{"formula": "V2Ru", "sg": "P-3m1", "xc": "r²SCAN", "remark": "without LO-TO splitting", "highest Γ-point phonon frequency [1/cm]": 291}
{"formula": "HfSn2S6", "sg": "P-31m", "case": "in the unit cell of HfTi2S6", "xc": "HSE06+D3(BJ)", "minimum optical phonon frequency ω_min at the Γ point (imaginary modes negative) [1/cm]": 34.37}
{"formula": "In2PbGeTe2", "sg": "Cm", "xc": "r2SCAN+rVV10", "remark": "without LO-TO splitting", "highest Γ-point phonon frequency [1/cm]": 228}
{"formula": "NbMo", "sg": "Pm-3m", "xc": "r2SCAN-L", "enthalpy of formation [eV/atom]": -0.13}
{"formula": "Sr2La2O2Te3", "sg": "C2/m", "xc": "HSE06", "mean atomic volume [A^3/atom]": 29.8}
{"formula": "BaAu4ZnIn", "sg": "I-4m2", "xc": "SevenNet-l3i5 (machine-learned potential)", "c11 [GPa]": 70.85, "c12 [GPa]": 71.48, "c13 [GPa]": 49.63, "c33 [GPa]": 108.5, "c44 [GPa]": 11.04}
{"formula": "SrGeF", "sg": "R-3m", "xc": "SevenNet-0+D3(BJ) (machine-learned potential)", "enthalpy of formation [eV/atom]": -2.20}
{"formula": "ε-indium monoselenide", "case": "+0.8% strain applied along the [0001] axis", "xc": "PET-OMAD-S+D3(BJ) (machine-learned potential)", "remark": "without LO-TO splitting", "highest Γ-point phonon frequency [1/cm]": 229, "expt.": "unstrained InSe (P-6m2): highest zone-centre phonon 226 cm⁻¹ (Raman scattering)"}
{"formula": "SbBPAs", "sg": "Pmm2", "xc": "HSE06", "remark": "doubtful: it includes the strain energy of another functional's geometry", "enthalpy of formation [eV/atom]": 0.10}
{"formula": "Ru2Pt", "sg": "P-62m", "xc": "PBEsol", "enthalpy of formation [eV/atom]": 0.06}
{"formula": "La2AlSbTe6", "sg": "Cm", "xc": "rVV10", "enthalpy of formation [eV/atom]": -0.79}
{"formula": "CdPbF6", "sg": "R-3", "xc": "SevenNet-l3i5 (machine-learned potential)", "remark": "without LO-TO splitting", "highest Γ-point phonon frequency [1/cm]": 494}